Calculated properties

C15 HfCo2 [Fd-3m] was studied in DFT (PBEsol), where its volume equals 12.9 Å³/atom. In the lab, it shows a volume of 13.68 Å³/atom (diffraction).
rhombohedral Al5BiP2Sb2 [R3m] was studied in SevenNet-0 (machine-learned potential), where its volume equals 26.5 Å³/atom.
Within HSE06+D3, trigonal SiSe2 (silicon(IV) selenide) [P-3m1] (+0.75% biaxial strain in the (0001) plane) is found to have a volume of 21.8 Å³/atom. As measured, unstrained SiSe2 (Ibam) has a volume of 28.25 Å³/atom (diffraction).
Within r2SCAN meta-GGA, trigonal Cu3Ni2Pd4Sn3 [P3m1] is found to have a volume of 14.8 Å³/atom.
Within SevenNet-0 (machine-learned potential), monoclinic Cu2HfTe3 [C2/m] is found to have a volume of 25.5 Å³/atom. When it is measured, the volume is 24.42 Å³/atom (diffraction).
Within PET-OMat-S (machine-learned potential), Fe2Co5Ni5 [C2/m] (-1% biaxial strain in the (010) plane) is found to have a volume of 10.9 Å³/atom.
Within DFT (PBEsol), TiPdGe [P-6m2] is found to have a volume of 15.1 Å³/atom. Experimentally, TiPdGe (P-62m) has a volume of 15.52 Å³/atom (293 K, diffraction).
Within r2SCAN meta-GGA, orthorhombic Al5InRb4 [Imm2] (-1% biaxial strain in the (001) plane) is found to have a volume of 32.6 Å³/atom.
tetragonal CdSnP2 (cadmium tin diphosphide) [P-4m2] was studied in DFT (PBEsol) (remark: doubtful: it relaxed to a cell whose proportions differ from the given one's by over 8%), where its volume equals 25.1 Å³/atom.
tetragonal NbPt [P4/nmm] was studied in r2SCAN meta-GGA, where its volume equals 16.8 Å³/atom.
Within r2SCAN+D3(BJ), ZrPt2S2Se4 [P3m1] is found to have a volume of 21.6 Å³/atom.
cubic CoNbRuTi [F-43m] was studied in r2SCAN meta-GGA (remark: not the ground state), where its volume equals 14.7 Å³/atom.
Within r2SCAN+D3(BJ), rhombohedral PdPt3Se8 [R-3m] is found to have a volume of 22.4 Å³/atom.
Within HSE06 hybrid DFT, DyAgCu4 [F-43m] is found to have a volume of 15.8 Å³/atom.
Within PET-MAD-S 1.6+D3(BJ) (machine-learned potential), trigonal S4Se2Sn2Ti [P3m1] is found to have a volume of 22.7 Å³/atom.
Mg2Hg3S5 [I-4m2] was studied in r2SCAN+rVV10, where its volume equals 24.3 Å³/atom.